Compound; Space group; System; Theory; Remark; Result; measured
AuPdTi; I4mm; biaxially strained by -1.5% in the (110) plane, cell otherwise fixed; PBEsol; -; "DOS near E_F (about ±0.2 eV) 0.496 states/eV per atom; avg. Fermi velocity v_F 3.753 10⁵ m/s; strain energy per atom 10.62 meV/atom; direction-averaged in-plane stress σ_ip (positive for tension) -7.634 GPa"; -
Ga2ZnO4; Cmcm; -; PBEsol; -; static dielectric constant ε_0 28.6; Ga2ZnO4 (Fd-3m): static permittivity = 10.5 (microwave Hakki-Coleman resonator)
TaCaO3; R3c; -; PBEsol; without LO-TO splitting; highest-frequency Γ mode without LO–TO splitting 742 1/cm; -
Sc3Co2PdAg3Zn3; Imm2; -; r2SCAN; -; cell volume per atom 16.0 Å^3/atom; -
η-Ti3N2; -; -; HSE06; -; DOS near E_F (about ±0.2 eV) 0.460 states/eV per atom; -
CaLaPt; Cmcm; -; BEEF-vdW; -; cell volume per atom 32.1 Å^3/atom; -
CoMn; Pm-3m; (110) in-plane biaxial strain of +3.6%; optB88-vdW; -; magnetization M 2.04 Bohr magnetons per atom; -
HgCs2ClBr3; Immm; (100) in-plane biaxial strain of +1%; r2SCAN; -; "largest Cl–ligand distance in the first coordination shell 2.741 Å; lattice strain Δd/d_0 of the (100) planes -0.735 %"; -
AuNaRb3ICl2; Pm; [100]–[010] shear strain: +2.25%; DSH+SOC; -; calculated energy band gap 4.60 eV; -
B4P3Sb; Amm2; +1.5% uniaxial strain along [001]; PET-MAD-S 1.6 (machine-learned potential); -; "average κ_L at 300 K 157.5 W/m·K; average lattice thermal conductivity of the isotopically pure crystal at 300 K 178.3 W/m·K"; -
SrZn2SnGe; I4mm; -; r2SCAN; -; (ρλ)_c 40.40 10⁻¹⁶ Ω m²; -
CdVBr4; C2/m; -; r2SCAN+D3(BJ); without LO-TO splitting; highest-frequency Γ mode without LO–TO splitting 233 1/cm; -
Zn2TaTi3; P-3m1; -; r2SCAN+SOC; -; DOS near E_F (about ±0.2 eV) 1.184 states/eV per atom; -
InCu2; Cmcm; P = 2 GPa; HSE06; -; softest optical mode frequency at q = 0 (negative if unstable) 85.96 1/cm; -
TiCaLi2O4; I-42m; -; r2SCAN; -; "crystal density 3.101 g/cc; mean nearest-neighbour (NN) spacing 1.926 Å; a-axis length 5.171 Å; unit-cell parameter c 6.642 Å; Ca-site bond length averaged over the 8 nearest neighbours 2.565 Å"; -
AgMgBa; P4/nmm; -; PBEsol; -; softest optical mode frequency at q = 0 (negative if unstable) 53.36 1/cm; -
SnPtZr; F-43m; uniaxial [001] strain of -1.5%; LDA; -; calculated energy band gap 0.92 eV; -
gamma-Ge3N4; Fd-3m; uniaxial [111] strain of +3%, laterally clamped; r2SCAN; -; "softest optical mode frequency at q = 0 (negative if unstable) 144.3 1/cm; average ε_∞ 6.578; isotropically averaged refractive index n(λ → ∞) 2.565; refractive index difference n_e − n_o 0.058"; unstrained Ge3N4 (Fd-3m): refractive index = 2.4 (Brillouin scattering combined with laser ultrasonics)
Co2Sc3Mg; P4/mmm; -; r2SCAN; -; spin polarisation in the vicinity of the Fermi level 46.89 %; -
Al3GaSb2Bi2; Fmm2; -; r2SCAN; -; calculated energy band gap 0.50 eV; -
Ga3AlPt4Ge4; P-43m; -; r2SCAN; -; "crystal density 10.27 g/cc; mean nearest-neighbour (NN) spacing 2.567 Å; a-axis length 5.957 Å; average distance d_avg from Ga to the 4 nearest atoms 2.592 Å; average distance d_avg from Al to the 4 nearest atoms 2.543 Å"; -
NbTiWSi6; P2; -; optB88-vdW; -; calculated energy band gap 0.00 eV; -
BaGaSiF; P4/nmm; on the lattice of BaAlSiF; r2SCAN; doubtful: a control may not isolate what it is meant to, or may not be quite as described; softest optical mode frequency at q = 0 (negative if unstable) 51.76 1/cm; -
Ga2MgSr; R3m; -; r2SCAN+D3(BJ); -; cell volume per atom 25.5 Å^3/atom; -